Simulation summary

Compound, Space group, System, Theory, Remark, Result, lab value
tetragonal ThPd4Al8, "I4/mmm, No. 139", -, GGA-PBEsol, -, compression modulus 135 GPa, -
C, -, "two-dimensional structure, biaxial strain ε∥ = -0.5%", GFN1-xTB (tight binding), -, E_strain 1.991 meV per atom; mean normal membrane stress (tension positive) -2.471 N/m, -
rhombohedral Al2O3, "R-3, No. 148", "under biaxial strain of -4.5% in the (0001) plane, other dimensions fixed", GGA-PBE, without LO-TO splitting, maximum zone-center phonon frequency (no LO-TO splitting) 803 cm^-1, "unstrained Al2O3 (corundum, R-3c): highest zone-centre phonon 751 cm⁻¹ (ceramic, Raman backscattering)"
tetragonal LaInBi, "I4_1md, No. 109", -, r2SCAN+rVV10, -, electronic DOS in a window of about ±0.2 eV centered on the Fermi energy 0.441 states/eV per atom, -
trigonal Sn2GeSTe2, "P3m1, No. 156", -, HSE06@PBE, "doubtful: the step to a band edge, which was taken from another method's bands, may not hold here", calculated minimum vertical band gap 0.386 eV, -
monoclinic Au3Pd3Sn2, "Pm, No. 6", -, PET-OMat-S (machine-learned potential), -, softest optical mode frequency at q = 0 (negative if unstable) 25.63 cm^-1, -
stannite Ag2ZnSnTe4, -, -4.5% uniaxial deformation along [001], HSEsol, -, calculated electronic band gap 0.23 eV, -
orthorhombic Pd2Si, "Pnma, No. 62", -, GGA-PBE, -, electronic DOS in a window of about ±0.4 eV centered on the Fermi energy 0.197 states/eV per atom, -
monoclinic VCrP8, "C2, No. 5", -, GGA-PBEsol, -, electronic DOS in a window of about ±0.2 eV centered on the Fermi energy 0.304 states/eV per atom, -
rhombohedral LaPt2Si, "R-3m, No. 166", -, LDA, -, electronic DOS in a window of about ±0.2 eV centered on the Fermi energy 0.458 states/eV per atom; average electron speed at the Fermi level 6.134 10⁵ m/s, -
PtCoO2 delafossite, -, +2% uniaxial deformation along [0001], GGA-PBEsol, doubtful, electronic DOS in a window of about ±0.2 eV centered on the Fermi energy 0.190 states/eV per atom, -
ZrNCl, -, two-dimensional structure, revPBE, -, calculated electronic band gap 1.87 eV, -
1T-HfS2, -, +2% axial strain along [1-100] at fixed cross-section, PBE+D3(BJ), -, softest optical mode frequency at q = 0 (negative if unstable) 146.3 cm^-1; mean high-frequency relative permittivity 8.719; static refractive index n(0) averaged over directions 2.953, "unstrained HfS2 (CdI2 type, P-3m1): electronic permittivity 5.3 (in the basal plane, 298 K, infrared reflectance); unstrained HfS2 (P-3m1): refractive index 2.49"
orthorhombic NiCuSn2, "Pnnm, No. 58", -, WC, -, electronic DOS in a window of about ±0.2 eV centered on the Fermi energy 0.417 states/eV per atom, -
monoclinic TaNbS5, "P2/m, No. 10", -, LDA, doubtful: it includes the strain energy of another functional's geometry, heat of formation -0.71 eV per atom, -
rhombohedral GeSe, -, -, RPBE, doubtful: it relaxed to a cell whose proportions differ from the given one's by over 8%, compression modulus 24 GPa, GeSe (Pnma): bulk modulus 37.9 GPa
V2SSe3, -, two-dimensional structure, PW91, -, maximum site-projected spin moment 0.745 Bohr magnetons, -
tetragonal ZrCd2, "I4/mmm, No. 139", +1.5% equibiaxial strain in (001), LDA, -, electronic DOS in a window of about ±0.2 eV centered on the Fermi energy 0.663 states/eV per atom; average electron speed at the Fermi level 5.198 10⁵ m/s, -
tetragonal Mg14CuCoO16, "P4/mmm, No. 123", -3% equibiaxial strain in (001), PET-OMat-S (machine-learned potential), -, E_strain 16.32 meV per atom; ⟨σ∥⟩ (tension positive) -9.575 GPa, -
Sb2S3, -, "two-dimensional structure, +4.8% uniaxial strain along the shortest lattice vector, other dimensions fixed", GGA-PBEsol, -, calculated electronic band gap 0.27 eV, -
orthorhombic InOF, "Fddd, No. 70", -, vdW-DF-C09, -, softest optical mode frequency at q = 0 (negative if unstable) -93.55 cm^-1, -
Ba3HfTi2O9, P4/mmm, at 9 GPa, GGA-PBEsol, -, ΔV/V -4.512 %, -
MoS2, -, "two-dimensional structure, uniaxial ΔL/L0 = -0.8% along the in-plane direction orthogonal to a shortest lattice vector", LDA, without LO-TO splitting, maximum zone-center phonon frequency (no LO-TO splitting) 480 cm^-1, -
trigonal KAuSeO6, "P312, No. 149", -, PBEsol+D3, -, directional harmonic mean hole mass ⟨1/mh*⟩⁻¹ 3.242 m₀, -